When the (10-10) surface of Ag2F (disilver monofluoride) (P-3m1) (5.0 Å slab) is calculated with DFT (LDA), the density of states within about 0.2 eV of the Fermi level is 0.177 states/eV per atom.
We ran DFT-PBEsol on the (11-20) surface of ZrHf5 (P-6m2) (6.3 Å slab) and found that its mean distance to the nearest neighbour is 2.981 Å, its distance between the film's outermost nuclei is 4.480 Å and its shortest distance between two atoms is 2.974 Å.
When a neutral Se vacancy (site 3 of 3) in In4Se3S (P3m1) (32-atom cell) is calculated with HSE06@PBE, the calculated widest gap near the Fermi level is 0.822 eV and the calculated gap between filled and empty levels is 0.822 eV.
We ran optB88-vdW on a sheet of WMoSe4 (Pmma) (1 layer) and found that its ionization energy is 5.3 eV.
When the (100) surface of Al2InP3 (I-4m2) (5.9 Å slab) is calculated with HSE06@PBE, the calculated smallest direct gap is 1.359 eV.
We ran DFT-PBEsol on HfTi3O8 (Cm) and found that its lattice constant a is 10.52 Å, its lattice constant b is 3.834 Å and its lattice constant c is 7.633 Å.
As measured, undoped B4C (R-3m) has a band gap of 2.09 eV (boron carbide, exact stoichiometry not stated; later revised value). When a neutral B-site vacancy (next to 6 B) in rhombohedral tetraboron carbide (60-atom simulation cell) is calculated with HSEsol, the calculated widest gap near the Fermi level is 0.492 eV, the calculated gap between filled and empty levels is 0.332 eV, the net spin moment of the cell is 0.996 μB and the largest spin moment on one atom is 0.117 μB.
We ran DFT-r2SCAN on NbTa5N3 (Cm) and found that its density of states within about 0.4 eV of the Fermi level is 0.346 states/eV per atom.
When In substituting for Si (site 1 of 5) in Si5GeN8 (Pm) (1 in 10) is calculated with DFT-PBE (remark: doubtful: the moment doesn't fit the electron count, so bands are partly filled on this k-mesh), the net spin moment of the cell is 0.721 μB and the largest spin moment on one atom is 0.147 μB.
When ZnBeSTe (Cm) is calculated with PET-OMat-S (machine-learned potential), the shear modulus (Hill average) is 36.42 GPa, the Young's modulus (Hill average) is 90.87 GPa, the Poisson's ratio (Hill average) is 0.247, the longitudinal speed of sound in a polycrystal is 4.861 km/s, the transverse speed of sound in a polycrystal is 2.816 km/s and the elastic Debye temperature is 336.4 K.
We ran DFT-r2SCAN on an isolated sheet of HfTe2 (hafnium(IV) telluride) (P-3m1) (layer count 2) and found that its density of states within about 0.2 eV of the Fermi level is 0.209 states/eV per atom.
When the (111) surface of Zn3V (Pm-3m) (8.7 Å slab) is calculated with DFT-PBEsol, the mean distance to the nearest neighbour is 2.545 Å, the distance between the film's outermost nuclei is 6.810 Å and the shortest distance between two atoms is 2.514 Å.
When Bi on the Te site in Mo3TaS6Te2 (P-6m2) (1 of 6 replaced) is calculated with PET-OMAD-S (machine-learned potential) (remark: doubtful: it includes the strain energy of another functional's geometry), the substitution energy is 0.7 eV.
When the (010) surface of WZrSi (Ima2) (6.2 Å slab) is calculated with DFT-PBEsol, the mean distance to the nearest neighbour is 2.509 Å, the distance between the film's outermost nuclei is 5.063 Å and the shortest distance between two atoms is 2.344 Å.
We ran DFT (LDA) on the neutral W self-interstitial in K2PtCl6-type WRb2Cl6 (36-atom simulation cell) (remark: doubtful: the average over energy may be far from the value at the Fermi level itself, and can even change the other way) and found that its density of states within about 0.4 eV of the Fermi level is 0.714 states/eV per atom.
We ran DFT (LDA) on the (11-20) surface of Cd2SnPb2S5 (R3m) (4.0 Å slab) and found that its ionization energy is 5.3 eV.
When the (010) surface of ordered Hf0.5Zr0.5O2 (P21/m) (3.6 Å slab) is calculated with DFT-PBE, the surface energy is 0.8 J/m2.
We ran revTPSS on covellite copper(II) sulphide (P63/mmc) and found that its density of states within about 0.4 eV of the Fermi level is 0.315 states/eV per atom.
We ran DFT-r2SCAN on Ag on the Hg site (site 1 of 2) in In2Hg5Te8 (I-4m2) (1 of 10 replaced) (remark: doubtful: it includes the strain energy of another functional's geometry) and found that its substitution energy is 0.6 eV.
As measured, Na3Bi (P63/mmc) has a formation enthalpy of -191 kJ/mol. When hexagonal trisodium bismuthide (P63/mmc) is calculated with WC (remark: doubtful: it includes the strain energy of another functional's geometry), the formation energy is -0.4 eV/atom.
When the (100) surface of SiGeN2O (P21) (14.3 Å film) is calculated with DFT (LDA), the mean distance to the nearest neighbour is 1.675 Å, the distance between the film's outermost nuclei is 12.75 Å and the shortest distance between two atoms is 1.593 Å.
We ran DFT-PBEsol on PbSn2Si3Ge6 (Cm) and found that its mean distance from Sn to its 4 nearest neighbours is 2.615 Å and its mean distance from Pb to its 4 nearest neighbours is 2.662 Å.
When CeRu2Si2 (I4/mmm) is calculated with DFT-PBE, the net magnetic moment is 0.1 μB/atom.
When a neutral Ge-site vacancy in GeSi5 (P3m1) (24-atom simulation cell) is calculated with DFT-PBEsol (remark: doubtful), the net spin moment of the cell is 0.183 μB and the largest spin moment on one atom is 0.027 μB.
We ran AM05 on HfPbSi4N8 (R3m) and found that its volume is 11 Å³/atom.
We ran DFT-PBEsol on Ga on the Si site in zinc-blende carborundum (1 of 27 replaced) (remark: doubtful: the moment doesn't fit the electron count, so bands are partly filled on this k-mesh) and found that its net spin moment of the cell is 0.778 μB and its largest spin moment on one atom is 0.028 μB.
When a sheet of 1T-HfS2 (P-3m1) (4 layers) is calculated with DFT-HSE06, the ionization energy is 6.9 eV.
We ran DFT-PBE on AlNiY (P-62m) and found that its density of states within about 0.2 eV of the Fermi level is 0.768 states/eV per atom.
We ran MACE-MPA-0 (machine-learned potential) on Hg3Cd2Se2Te3 (Cm) and found that its bulk modulus is 36 GPa.
When the (100) surface of ordered Sn0.5Si0.5O2 (Pmn21) (5.9 Å slab) is calculated with DFT-PBEsol, the ionization energy is 7.5 eV.
When MgTe (P63mc) is measured, a = 4.54, c = 7.395 Å. When wurtzite magnesium telluride is calculated with DFT-PBEsol, the lattice constant a is 4.562 Å and the lattice constant c is 7.416 Å.
In the lab, MgGeN2 (Pna21) shows a band gap of 4.28 eV (film, optical transmittance). When neutral antisite Ge on the Mg sublattice in MgGeN2 (magnesium germanium nitride) (R3m) (28-atom simulation cell) is calculated with DFT-PBEsol, the calculated widest gap near the Fermi level is 0.352 eV and the calculated gap between filled and empty levels is 0.000 eV.